First-principles data

[PET-MAD-S 1.6 (machine-learned potential)] ScGaN2 (R-3m), +1% biaxial strain in the (0001) plane: average volume per atom = 10.5 A^3/atom
[r2SCAN+rVV10] Mg3Zn2O5 (R-3m), at 2 GPa: calculated energy gap = 3.21 eV
[MACE-MPA-0 (machine-learned potential)] TiCo2Ga (P4/mmm): average volume per atom = 12.4 A^3/atom [lab value: TiCo2Ga (Fm-3m): volume = 12.47 Å³/atom (diffraction)]
[PBE+D3(BJ)] ZrHf2S4Se2 (P3m1): a-axis lattice constant = 3.651 angstrom, lattice parameter c = 17.55 angstrom, density = 6.020 g/cm3, mean nearest-neighbour distance = 2.574 angstrom, distance from hafnium to the closest atom in its first coordination shell = 2.537 angstrom, maximum distance from Hf to its first-shell neighbors = 2.670 angstrom
[PET-OMAD-S+D3(BJ) (machine-learned potential)] Bi4Te2Se (R-3m): compression modulus = 46 GPa
[PBEsol] CrB-type YbSi (Cmcm): formation energy = -0.71 eV/atom [lab value: formation enthalpy = -102.2 kJ/mol, or -0.5296 eV/atom (298 K, Knudsen effusion mass spectrometry and weight loss)]
[PBE] Ga3AlP3As (Cm), -1.5% biaxial strain in the (001) plane: a-axis lattice constant = 12.85 angstrom, unit-cell edge length b = 3.876 angstrom, lattice parameter c = 6.871 angstrom, density = 3.974 g/cm3, mean nearest-neighbour distance = 2.374 angstrom, distance from phosphorus to the closest atom in its first coordination shell = 2.361 angstrom
[r2SCAN] Ta2MoVC4 (R-3m), +1.5% biaxial strain in the (0001) plane: calculated energy gap = 0.00 eV
[rev-vdW-DF2] Sn2ZnO3 (P4mm): calculated direct band gap = 1.560 eV
[r2SCAN+rVV10] HfN (P63/mmc), started as NiAs type (remark: doubtful: it includes the strain energy of another functional's geometry): energy difference ΔE with respect to the P63/mmc phase = 347.6 meV atom⁻¹
[PBE] MgGePBi (R3m), at 8 GPa: a-axis lattice constant = 3.434 angstrom, lattice parameter c = 26.83 angstrom, density = 6.127 g/cm3, mean nearest-neighbour distance = 2.502 angstrom, distance from magnesium to the closest atom in its first coordination shell = 2.462 angstrom, maximum distance from Mg to its first-shell neighbors = 2.462 angstrom
[PET-OMat-S (machine-learned potential)] Nb2W2CN (P4mm) (remark: without LO-TO splitting): ω_max(Γ) = 634 cm-1
[PBEsol] NaTaSe3 (R3c) (remark: doubtful: the cell is unstable against strain in DFT): c11 = 67.52 GPa, c12 = 63.01 GPa, c13 = 38.99 GPa, c33 = 64.98 GPa, c44 = -23.42 GPa
[PBE+U] Cs2Co3HfF12 (R-3m): maximum spin magnetic moment on a single atom = 2.790 μ_B
[PBE+U] MnInF5 (Cmcm): formation energy = -2.84 eV/atom
[PBE] NbSiC2 (P3m1): average volume per atom = 12.4 A^3/atom